DFT results

| Compound | Space group | System | Theory | Result | measured |
|---|---|---|---|---|---|
| CClSb | I4mm | - | MVS | mean electron mass 1.30 electron masses | - |
| rutile WO2 | P42/mnm | +0.5% biaxial strain in the (100) plane | PBEsol | volume 10.9 Å³ per atom | unstrained WO2 (P21/c): volume 11.09 Å³/atom (diffraction) |
| Mo2VC2 | R-3m, rhombohedral | - | HSE06 | volume 10.8 Å³ per atom | - |
| ordered AlP0.875As0.125 | Fmm2, orthorhombic | in the unit cell of Ga8P7As | MGGAC | hole mass (harmonic mean over directions) 0.406 m_e | - |
| BaIrPtO6 | P312 | - | r2SCAN | volume 15.4 Å³ per atom | - |
| bismuth monosulfide | C2/m, monoclinic | under 3 GPa pressure | PBEsol+D3(BJ) | density of states within about 0.4 eV of the Fermi level 0.367 states/eV per atom | - |
| CuScSr2O6 | Fm-3m, cubic | - | r2SCAN | volume 12.1 Å³ per atom | - |
| C6H4S4 | P-1 | at 3 GPa | r²SCAN+D3(BJ) | hole mass (harmonic mean over directions) 1.694 m_e | - |
| BiInNa2Br6 | R3, rhombohedral | - | PBEsol | lowest optical phonon at the zone centre (negative if imaginary) 34.81 cm⁻¹ | - |
| Rh4Ir | R-3m | - | HSE06 | calculated band gap 0.00 eV | - |
| TlHgCsCl6 | P312, trigonal | +3% strain applied along the [11-20] axis | MVS | mean electron mass 1.11 electron masses | - |
| Al2Au2Cd2Sr | R-3m, rhombohedral | - | HSE06 | density of states within about 0.2 eV of the Fermi level 0.317 states/eV per atom | - |
| rutile-type iridium oxide | - | +2.25% shear deformation between [110] and [001] | LDA | calculated band gap 0.00 eV | unstrained IrO2 (rutile, P42/mnm): band gap 0 eV (metallic, no gap) |
| BiSc2SbO8 | Cmmm, orthorhombic | - | PBEsol | calculated smallest direct gap 0.484 eV | - |
| Ni2Co7 | P-31m, trigonal | - | MACE-MPA-0 (machine-learned potential) | lowest optical phonon at the zone centre (negative if imaginary) 116.9 cm⁻¹ | - |
| Sc3Lu3P2As3Sb | Cm, monoclinic | - | PBEsol | mean distance from the Lu site to its 6 nearest neighbours 2.783 Å | - |